How well do first-principles methods describe (C6H8ON5)(NO3) (P-1)?

Volume
- calculated, r2SCAN+rVV10: 8.81 Å³/atom
- measured: 9.16 Å³/atom (150 K, diffraction)